DFT results

When MgMoO4 (space group P4/nbm) is calculated with HSE06+BSE, the binding energy of the lowest Q = 0 exciton is 0.977 eV and the n_BSE(589 nm) is 2.238. Experiment gives MgMoO4 (C2/m) a refractive index of 1.83 (powder, at 589 nm, middle principal value, grain immersion in white light).